DFT-r2SCAN gives Ta3Co [P4/mmm] (no spin) a formation enthalpy of 0.02 eV per atom.

vdW-DF-cx predicts that MgHf2N2 [P-3m1, No. 164] has a formation enthalpy of -1.13 eV per atom.

r2SCAN+rVV10 predicts that rock-salt hafnium(IV) carbide [Fm-3m, No. 225] has a formation enthalpy of -1.12 eV per atom. When HfC (Fm-3m) is measured, the formation enthalpy is -208 kJ/mol (298 K).

DFT-r2SCAN gives Y2Ti2Cu2O [I4/mmm] a formation enthalpy of -1.01 eV per atom.

DFT-r2SCAN gives TaWC2 [P-6m2, No. 187] a formation enthalpy of -0.21 eV per atom.

r2SCAN+rVV10 predicts that TlGa3O6 [Pna21, No. 33] has a formation enthalpy of -1.79 eV per atom.

DFT-r2SCAN predicts that hafnium(II) oxide [P-62m, No. 189] has a formation enthalpy of -2.79 eV per atom.

DFT-r2SCAN predicts that Hf2NiRu [Fm-3m, No. 225] has a formation enthalpy of -0.57 eV per atom.

DFT-r2SCAN gives ZrBeSi [P63/mmc, No. 194] a formation enthalpy of -0.79 eV per atom.

DFT-r2SCAN gives NbW9 [P-1, No. 2] a formation enthalpy of -0.03 eV per atom.

DFT-r2SCAN predicts that niobium monophosphide [I41md, No. 109] has a formation enthalpy of -1.11 eV per atom.

DFT (LDA) gives TmNi2OsBe2 [Cmmm, No. 65] a formation enthalpy of -0.41 eV per atom.

DFT-r2SCAN predicts that LaRuSiF [P4/nmm, No. 129] has a formation enthalpy of -2.08 eV per atom.

DFT-r2SCAN gives beta-cristobalite silicon(IV) oxide [Fd-3m, No. 227] a formation enthalpy of -3.00 eV per atom. In experiments on SiO2 (Fd-3m), the formation enthalpy is -905.5 kJ/mol (high cristobalite, 298 K).

DFT-r2SCAN predicts that HfTaC [P3m1, No. 156] has a formation enthalpy of -0.68 eV per atom.

DFT-r2SCAN gives Ta8CoSi3 [P422, No. 89] a formation enthalpy of -0.53 eV per atom.